monoclinic BaFeAs2 (P21/m, No. 11) was studied in r2SCAN, where its enthalpy of formation equals -0.8 eV/atom. Within r²SCAN+rVV10, monoclinic SrSiH2 (P21/m, No. 11) is found to have an enthalpy of formation of -0.5 eV/atom. Within PBE, hexagonal NaHgSb (P63/mmc, No. 194) is found to have an enthalpy of formation of -0.2 eV/atom. Within r²SCAN+rVV10, tetragonal TlAlF4 (P4/mmm, No. 123) is found to have an enthalpy of formation of -3.3 eV/atom. Within r²SCAN+rVV10, tetragonal Ti(PO4)Cl (P4/nmm, No. 129) is found to have an enthalpy of formation of -2.6 eV/atom. Nb2N (P-3m1) was studied in r²SCAN+rVV10, where its enthalpy of formation equals -1.0 eV/atom. Experiment gives Nb2N (phase not stated) a formation enthalpy of -248.6 kJ/mol (298 K). Within PBE, cubic LiAlF4 (F-43m, No. 216) is found to have an enthalpy of formation of -3.3 eV/atom. triclinic Co4F15 (P1, No. 1) was studied in r²SCAN+U, where its enthalpy of formation equals -1.7 eV/atom. Within HSEsol, orthorhombic Na2Be2AsP (Pmma, No. 51) is found to have an enthalpy of formation of -0.5 eV/atom. orthorhombic ScPtCd (Cmcm, No. 63) was studied in r2SCAN, where its enthalpy of formation equals -0.9 eV/atom. orthorhombic GdC3 (Immm, No. 71) was studied in r2SCAN, where its enthalpy of formation equals -0.1 eV/atom. Within PBE, orthorhombic LaFeO3 (Pnma, No. 62) is found to have an enthalpy of formation of -2.4 eV/atom. Experimentally, it has a formation enthalpy of -1374 kJ/mol (298 K). Within HSE06, monoclinic LiAg(OH)2 (C2/m, No. 12) is found to have an enthalpy of formation of -1.0 eV/atom. Within PBE, Dy3IrAl3Si2 (P-62m) is found to have an enthalpy of formation of -0.9 eV/atom. tetragonal BaBi4O6Br2 (I4/mmm, No. 139) was studied in r²SCAN+rVV10, where its enthalpy of formation equals -1.5 eV/atom. RhTeI (C2/m) was studied in r²SCAN+D3, where its enthalpy of formation equals -0.4 eV/atom.